Simulation summary

1. Ni3AuIn2 (space group P6/mmm, no. 191): PBEsol volume per atom 16.4 Å3/atom
2. V4O9 (space group Pnma, no. 62), +0.5% [010] uniaxial strain: r2SCAN volume per atom 11.6 Å3/atom; vs observed: unstrained V4O9 (Pnma): volume = 11.76 Å³/atom (diffraction)
3. bismuth fluoride (space group P6_3/mmc, no. 194): r2SCAN volume per atom 12.9 Å3/atom; vs observed: BiF3 (Fm-3m): volume = 12.10 Å³/atom (295 K, diffraction)
4. Ru6SiSb (space group P4/mmm, no. 123): MACE-MPA-0 (machine-learned potential) volume per atom 14.5 Å3/atom